Computed values

crystal & symmetry & case & functional & remark & result & experimental value \\
\hline
Lu-Ir-Cu-Zn compound Lu₄IrCuZn₂ & R3̄m & (101̄0) slab, 6.9 Å film & vdW-DF2 & doubtful: it includes the strain energy of another functional's geometry & surface energy 1.26 J/m² & - \\
Mg₃Cd₃Zn₆Se₈S₄ & Cm & - & PET-MAD-S 1.6 (machine-learned potential) & - & transverse speed of sound in a polycrystal 2.191 km/s; elastic Debye temperature 253.7 K & - \\
Mg₂SnGeO₆ & R3 & neutral Ge-site vacancy, 40-atom cell & HSE06 & - & calculated widest gap near the Fermi level 2.148 eV; calculated gap between filled and empty levels 0.000 eV; net spin moment of the cell 4 μB; largest spin moment on one atom 0.626 μB & - \\
CrB-type calcium monosilicide & - & - & PET-OMAD-S (machine-learned potential) & - & volume 23.0 Å³ per atom & volume 24.22 Å³/atom (diffraction) \\
Bi₂Sb₂Se₃Te₃ & Pm & - & PET-MAD-S 1.6+D3(BJ) (machine-learned potential) & - & bulk modulus 34 GPa & - \\
Pb₂SnSiO₆ & R3̄ & - & MS2 & doubtful: it includes the strain energy of another functional's geometry & energy of formation -1.81 eV per atom & - \\
WMoS4 & C2/m & sheet, 3 layers & HSE06@PBE & - & ionization potential 5.42 eV & - \\
CaMnSi (calcium manganese silicide) & P4/nmm & (100) slab, 5.9 Å film & PBE & - & mean distance to the nearest neighbour 2.564 Å; distance between the film's outermost nuclei 4.508 Å; shortest distance between two atoms 2.323 Å & - \\
Cs₄BiNbBr₄Cl₈ & C2/m & - & HSE06@PBE & - & calculated band gap 1.73 eV & - \\
Mg₆ZnO₇ (magnesium zinc oxide) & C2/m & neutral Mg-site vacancy (site 3 of 3), 42-atom cell & r2SCAN & - & calculated widest gap near the Fermi level 4.404 eV; calculated gap between filled and empty levels 0.019 eV & - \\
Ga2SeS & R3m & sheet, 1 layer & PBE+D3(BJ) & - & mean distance to the nearest neighbour 2.420 Å; height between the outermost atoms 4.750 Å; lattice constant a 3.692 Å & - \\
GaAlN₂ (gallium aluminum nitride) & P3m1 & neutral N-site vacancy (next to 1 Al and 3 Ga), under +0.5% of biaxial strain in the (0001) plane, 36-atom cell & PBEsol & doubtful: the moment doesn't fit the electron count, so bands are partly filled on this k-mesh & calculated widest gap near the Fermi level 2.306 eV; calculated gap between filled and empty levels 0.000 eV & - \\
InAl₂P₃ (indium aluminum phosphide) & P3m1 & - & PBEsol & - & lattice constant a 3.959 Å; lattice constant c 9.711 Å & - \\
ZrTiN2 & Pmmn & (100) surface, 9.3 Å film & PBE & - & surface energy 2.34 J/m² & - \\
Ta-W-Mo compound Ta₂W₃Mo & Cmm2 & substitutional Bi impurity at the W site (next to 2 Ta and 6 W), 16.7% Bi & r2SCAN & - & density of states within about 0.4 eV of the Fermi level 0.611 states/eV per atom & - \\
rock salt zinc oxide & Fm3̄m & - & optB88-vdW & - & calculated band gap 1.12 eV & ZnO (P63mc): band gap 3.44 eV (0 K) \\
Ta₆C₂N & P312 & neutral C-site vacancy (site 2 of 2), 27-atom cell, from the pure elements & PBE & doubtful: it includes the strain energy of another functional's geometry & defect formation energy 2.37 eV & - \\
Zr₄CN₃ & C2/m & - & PBE & - & density of states within about 0.2 eV of the Fermi level 0.288 states/eV per atom & - \\
germanium monohydride (GeH) & P3̄m1 & nanosheet, 3 layers & rev-vdW-DF2 & - & mean electron mass 0.04 electron masses & - \\
Ga₂AlInO₆ (gallium aluminum indium oxide) & R3 & neutral In antisite on the Ga site (site 1 of 2), 40-atom cell & PBEsol & - & calculated widest gap near the Fermi level 2.558 eV; calculated gap between filled and empty levels 2.558 eV & - \\
NaInTe₂ (sodium indium telluride) & I4/mcm & (101) slab, 5.4 Å film & PBE0@PBE & - & ionization potential 4.99 eV & - \\
Cu-Al compound Cu₂Al₃ & - & thin film exposing the (010) face, about 9 Å thick ({331} on the underlying cubic axes), with In for the outermost Al & PBEsol & - & mean distance to the nearest neighbour 2.546 Å; height between the outermost atoms 8.613 Å; distance from a replaced site to the nearest atom of the rest of the film 2.716 Å & - \\
VSiC₂ & R3m & substitutional In impurity at the vanadium site, 1 in 7 & PBE & doubtful: it includes the strain energy of another functional's geometry & substitution energy 1.63 eV & - \\
TiS & P-6m2 & (11-20) surface, 9.7 Å film & r2SCAN & - & work function 3.49 eV & - \\